First-principles data

PbSnHgS3 in I4mm / PET-OMAD-S (machine-learned potential) / V/N 23.3 Å³/atom
N2SnZn in No. 160, -1% biaxial strain in the (0001) plane / DFT-r2SCAN / V/N 13.4 Å³/atom
CdS in P63mc / rev-vdW-DF2 / V/N 26.2 Å³/atom [observed: CdS (F-43m): volume 24.81 Å³/atom (diffraction)]
AgRu3Si2 in No. 191 / vdW-DF-cx / V/N 15.6 Å³/atom
TaNbP2 in Imm2, +3% uniaxial strain along [010] / DFT-PBEsol / V/N 15.7 Å³/atom
Co4GeP8 in No. 88 / DFT-PBE / V/N 14.6 Å³/atom
N7NbTi4Zr2 in No. 166, at 6 GPa / rSCAN / V/N 10.2 Å³/atom
AuPd2 in No. 63, at 4 GPa / DFT-PBEsol / V/N 15.0 Å³/atom
ZnGeN2 in R3m / DFT (LDA) / V/N 11.2 Å³/atom [observed: ZnGeN2 (Pna21): volume 11.40 Å³/atom (diffraction)]
CoPt3Si8 in No. 166 / SCAN / V/N 14.8 Å³/atom
SiGe in P3m1 / Tersoff (force field) / V/N 21.3 Å³/atom
Ga5InN6 in No. 8, +1% uniaxial strain along [001] / PET-OMAD-S (machine-learned potential) / V/N 12.1 Å³/atom
C5Ti4W in No. 166, +0.8% biaxial strain in the (0001) plane / MACE-MPA-0 (machine-learned potential) / V/N 10.3 Å³/atom
BiIn in No. 129, -2.4% uniaxial strain along [001] / DFT-PBEsol / V/N 28.9 Å³/atom [observed: unstrained BiIn (P4/nmm): volume 29.88 Å³/atom (diffraction)]
rock salt MgO / PET-OMat-S (machine-learned potential) / V/N 9.6 Å³/atom [observed: volume 9.34 Å³/atom (300 K, diffraction)]
Ga3O6Sc in No. 8, +2% biaxial strain in the (001) plane / GFN1-xTB (tight binding) / V/N 11.1 Å³/atom